DFT results

ZnCdS2 (space group P3m1), -1% uniaxial strain along [0001] by AM05 => average volume per atom 22.4 A^3/atom
CuFeCoAu (space group Pmm2), -0.8% biaxial strain in the (001) plane by DFT-PBE => maximum first-shell bond length around gold 3.088 Å, ε⊥ (normal to the (001) plane) 1.555 %
ZrSnSe4 (space group I-4) by DFT-r2SCAN => electron effective mass m* 0.65 m_e
RuHfSr2O6 (space group P4/mbm), +2% biaxial strain in the (001) plane, other dimensions held by DFT (LDA) => average DOS within approximately ±0.4 eV of the Fermi level 0.406 states/eV per atom, strain energy per atom 12.20 meV atom⁻¹, average in-plane normal stress (+ tensile, − compressive) 7.920 GPa
Al2YLaO6 (space group R32) by DFT-PBEsol => average volume per atom 10.5 A^3/atom
GaIn6BN8 (space group P-42m) by DFT (LDA) (remark: doubtful: it includes the strain energy of another functional's geometry) => formation energy -0.45 eV/atom
AlGaIn4N6 (space group Cm), -3.6% uniaxial strain along [100], other dimensions held by DFT-PBEsol => directionally averaged hole effective mass (harmonic mean) 0.247 m_e, strain energy per atom 15.42 meV atom⁻¹, applied uniaxial stress (σ > 0 for tension) -9.607 GPa
H4FePtO4 (space group P2/m), on the lattice of H4FeNiO4 by rVV10 (remark: doubtful) => mean nearest-neighbour distance 1.214 Å, average distance from the Pt site to its 6 nearest neighbors 2.273 Å
rock-salt TaC (space group Fm-3m) by DFT-PBEsol (remark: without LO-TO splitting) => highest-frequency Γ mode without LO–TO splitting 561 cm^-1
monoclinic HfO2, +2.4% uniaxial strain along [010] by DFT-PBE => calculated smallest direct gap 4.130 eV [measured: unstrained HfO2 (monoclinic, P21/c): smallest direct gap = 5.61 eV (powder, 300 K, diffuse reflectance)]
GeSi3O8 (space group C2/m), -1% biaxial strain in the (100) plane by rigid-ion Morse (force field) => strain energy per atom 3.266 meV atom⁻¹, average in-plane normal stress (+ tensile, − compressive) -6.151 GPa
α-LiBO2, -1.5% biaxial strain in the (001) plane by DFT-r2SCAN => a-axis length 5.742 Å, b 4.292 Å, lattice parameter c 6.451 Å, density 2.241 g/cm3, mean nearest-neighbour distance 1.493 Å, minimum first-shell coordination distance d_min of Li 1.933 Å [measured: LiBO2 (monoclinic, infinite BO2 chains, P21/c): a = 5.853, b = 4.346 Å (single crystal, P2_1/c setting, single-crystal XRD, on the paper's own axes); unstrained LiBO2 (P21/c): density = 2.18 g/cm³]
BiSbTe3, freestanding sheet, -1.5% uniaxial strain in its plane, at right angles to a shortest lattice vector by HSE06@PBE => calculated band gap 1.20 eV
ZrGeO4 (space group Cmmm) by HSE06@PBE => calculated smallest direct gap 3.227 eV
NiCoAl2 (space group P4/mmm), on the lattice of RuCoAl2 by DFT-PBE => average DOS within approximately ±0.2 eV of the Fermi level 0.417 states/eV per atom, mean carrier speed at the Fermi energy 5.221 10⁵ m/s, spin polarization near EF 20.29 %, maximum local spin moment 0.636 μB
InGaO3 (space group R-3c) by DFT-PBE => average volume per atom 11.2 A^3/atom [measured: InGaO3 (P63/mmc): volume = 11.42 Å³/atom (diffraction)]
Cd2ZnSTe2 (space group Imm2) by HSE06@PBE => calculated smallest direct gap 1.510 eV
Cd4SeTe3 (space group R3m) by DFT-PBE => E − E(Cm) -1.89 meV atom⁻¹
Ti6TaZrSi8 (space group Pmm2) by TPSS => average DOS within approximately ±0.4 eV of the Fermi level 0.592 states/eV per atom
HfTiNb2N4 (space group Pmm2), +1.5% biaxial strain in the (001) plane by DFT-PBEsol => average DOS within approximately ±0.2 eV of the Fermi level 0.433 states/eV per atom, strain energy per atom 8.114 meV atom⁻¹, average in-plane normal stress (+ tensile, − compressive) 8.329 GPa
Sn5O6 (space group P2_1/c), -1% uniaxial strain along [001] by PBE+D3(BJ) => strain energy per atom 0.381 meV atom⁻¹, applied uniaxial stress (σ > 0 for tension) -0.663 GPa
AlGaCO (space group P6_3mc) by DFT-PBE => average volume per atom 10.9 A^3/atom
Ga2Pd2Sm (space group I4/mmm), -2.4% uniaxial strain along [100] by MACE-MPA-0 (machine-learned potential) => average volume per atom 19.2 A^3/atom [measured: unstrained Ga2Pd2Sm (I4/mmm): volume = 18.52 Å³/atom (298 K, diffraction)]
HfSe2 (space group Fm-3m) by LAK (remark: doubtful: it includes the strain energy of another functional's geometry) => E − E(P21/c) 291.5 meV atom⁻¹